First-principles data

Q: What does r²SCAN give for orthorhombic NiTi2O5 (Cmcm)?
A: The atomic volume is 11.2 Å³ per atom.

Task: estimate the r²SCAN+rVV10 result for CaH4As2O8 (P-1).
Answer: atomic volume 10.6 Å³ per atom
Experiment gives CaH4As2O8 (P-1) a volume of 10.99 Å³/atom (diffraction).

Task: estimate the r²SCAN result for SrZrN2 (R-3m).
Answer: atomic volume 14.6 Å³ per atom

Q: What does r²SCAN give for orthorhombic Zn2VO4 (Imma)?
A: The atomic volume is 10.5 Å³ per atom.

Q: What does r²SCAN+rVV10 give for vacancy-ordered double perovskite Cs2TeBr6 (Fm-3m)?
A: The atomic volume is 35.6 Å³ per atom.
In the lab, it shows a volume of 35.85 Å³/atom (diffraction).

Task: estimate the r²SCAN+U result for elpasolite Rb2NaCrF6.
Answer: atomic volume 14.8 Å³ per atom
Experiment gives it a volume of 14.91 Å³/atom (diffraction).

Q: What does r²SCAN give for orthorhombic Mn5B6 (Cmmm)?
A: The atomic volume is 8.2 Å³ per atom.

Task: estimate the r²SCAN+rVV10 result for Si2SeS (P21/m).
Answer: atomic volume 20.4 Å³ per atom

Q: What does r²SCAN+rVV10 give for Li2SO4·H2O (P21)?
A: The atomic volume is 9.9 Å³ per atom.
Experiment gives Li2SO4·H2O (P21) a volume of 10.33 Å³/atom (diffraction).

Task: estimate the r²SCAN+rVV10 result for LiCuIn2S4 (I-4).
Answer: atomic volume 21.6 Å³ per atom

Task: estimate the r²SCAN+rVV10 result for orthorhombic CsLu2Cu3Se5 (Cmcm).
Answer: atomic volume 22.6 Å³ per atom
In experiments on it, the volume is 23.17 Å³/atom (diffraction).

Q: What does r²SCAN give for Li2MgH4 (Pbam)?
A: The atomic volume is 9.4 Å³ per atom.

Q: What does r²SCAN+rVV10 give for tetragonal MgCdSn2As4 (I-4)?
A: The atomic volume is 27.6 Å³ per atom.

Q: What does r²SCAN give for tetragonal ZnInAlS4 (I-4)?
A: The atomic volume is 22.7 Å³ per atom.

Q: What does r²SCAN give for cubic K3Sb (Fm-3m)?
A: The atomic volume is 37.8 Å³ per atom.
Experimentally, it has a volume of 38.29 Å³/atom (diffraction).

Q: What does r²SCAN give for monoclinic HfTi5C5 (C2/m)?
A: The atomic volume is 11.6 Å³ per atom.

Q: What does r²SCAN+rVV10 give for ScAlTe3 (Ama2)?
A: The atomic volume is 33.4 Å³ per atom.

Q: What does r²SCAN give for Ag3P11 (Cm)?
A: The atomic volume is 20.5 Å³ per atom.
In the lab, it shows a volume of 20.31 Å³/atom (diffraction).

Task: estimate the r²SCAN+rVV10 result for monoclinic P2TeS2 (C2/m).
Answer: atomic volume 23.2 Å³ per atom

Q: What does r²SCAN+rVV10 give for Ba5As2O2 (Ima2)?
A: The atomic volume is 31.7 Å³ per atom.

Task: estimate the r²SCAN result for rhombohedral Pb4SeS3 (R-3m).
Answer: atomic volume 27.4 Å³ per atom

Task: estimate the HSE result for Rb2VO3 (Cmcm).
Answer: atomic volume 17.1 Å³ per atom

Task: estimate the r²SCAN+rVV10 result for rhombohedral (H3O)I (R3m).
Answer: atomic volume 16.0 Å³ per atom

Q: What does r²SCAN give for K2SrTa2O7 (I4/mmm)?
A: The atomic volume is 14.4 Å³ per atom.
In the lab, it shows a volume of 14.42 Å³/atom (diffraction).

Q: What does r²SCAN+rVV10 give for hexagonal Ti3TlBi5 (P6/mmm)?
A: The atomic volume is 28.2 Å³ per atom.

Q: What does r²SCAN+U give for perovskite FeTiO3 (Pnma)?
A: The atomic volume is 10.1 Å³ per atom.
When FeTiO3 (R-3) is measured, the volume is 10.53 Å³/atom (diffraction).

Task: estimate the r²SCAN result for tetragonal CaNi2GeSb (I4mm).
Answer: atomic volume 18.2 Å³ per atom

Task: estimate the r²SCAN+U result for monoclinic ZrV2O6 (Cm).
Answer: atomic volume 11.3 Å³ per atom

Q: What does r²SCAN+rVV10 give for tetragonal MgCdSe2 (P-4m2)?
A: The atomic volume is 27.1 Å³ per atom.

Q: What does r²SCAN give for B2 MgRh?
A: The atomic volume is 14.8 Å³ per atom.
Measurements on it find a volume of 14.88 Å³/atom (diffraction).

Task: estimate the r²SCAN result for ScRh4In3 (I4/mmm).
Answer: atomic volume 16.4 Å³ per atom

Task: estimate the r²SCAN+U result for monoclinic GdBi3Fe4O12 (Pm).
Answer: atomic volume 11.9 Å³ per atom